V5GaC2 [Immm] by hybrid DFT (HSE06) -> calculated band gap E_g 0.00 eV
orthorhombic Cd₂ZnTe₂Se [Cmc2₁] by DD-RSH-CAM with spin-orbit coupling -> calculated band gap E_g 1.98 eV
orthorhombic MgInCrS₄ [Imma] by hybrid DFT (HSE06) -> calculated band gap E_g 2.49 eV
trigonal In₂₄GeSi₂₃O₇₂ [P312] by hybrid DFT (HSE06) -> calculated band gap E_g 4.31 eV
Sr3BiN [Pm-3m] by hybrid DFT (HSE06) -> calculated band gap E_g 0.92 eV; vs lab value: band gap 0.89 eV (powder, diffuse reflectance)
Zr₂AlC MAX phase [P6₃/mmc] by DFT (LDA) -> calculated band gap E_g 0.00 eV
hexagonal Zr₅Sb₃P [P6₃/mcm] by DFT (r2SCAN) -> calculated band gap E_g 0.00 eV
4H-Ge by hybrid DFT (HSE06) -> calculated band gap E_g 0.55 eV
monoclinic Hf₂FeGe₂ [C2/m] by DFT (r2SCAN) -> calculated band gap E_g 0.00 eV
monoclinic MnGe₂Se₄ [P2₁/m] by hybrid DFT (HSE06) -> calculated band gap E_g 1.02 eV
rhombohedral AgNO₃ [R-3c] by hybrid DFT (HSE06) -> calculated band gap E_g 3.65 eV
orthorhombic Ti₃O₃N₂ [Cmcm] by hybrid DFT (HSE06) -> calculated band gap E_g 2.73 eV
monoclinic BiTe₂ [C2/m] by hybrid DFT (HSE06) -> calculated band gap E_g 0.61 eV
monoclinic ordered Bi₂Te₂.₅Se₀.₅ [C2/m] by hybrid DFT (HSE06) (remark: without spin-orbit coupling) -> calculated band gap E_g 0.07 eV
Zr4AsTe5 [C2/m] by r2SCAN+rVV10 -> calculated band gap E_g 0.00 eV
Cs2K2OBr2 [I4/mmm] by hybrid DFT (HSE06) -> calculated band gap E_g 2.51 eV
iseite (Mn₂Mo₃O₈) by hybrid DFT (HSE06) -> calculated band gap E_g 2.63 eV
cubic CuSbF₆ [Fm-3m] by hybrid DFT (HSE06) -> calculated band gap E_g 1.50 eV
tetragonal RaAg₂GeS₄ [I-42m] by hybrid DFT (HSE06) -> calculated band gap E_g 1.71 eV
Dy10Sn3Sb3 [P-62m] by r2SCAN+rVV10 (remark: 4f levels left out) -> calculated band gap E_g 0.00 eV
monoclinic VAu₅ [C2/m] by DFT (r2SCAN) -> calculated band gap E_g 0.00 eV
orthorhombic K₂MnO₃ [Cmcm] by hybrid DFT (HSE06) -> calculated band gap E_g 2.80 eV
trigonal Hf₆In₂N [P-3m1] by DFT (r2SCAN) -> calculated band gap E_g 0.00 eV
orthorhombic CdZn₁₁Ti₂₄O₆₀ [Imm2] by hybrid DFT (HSE06) -> calculated band gap E_g 4.68 eV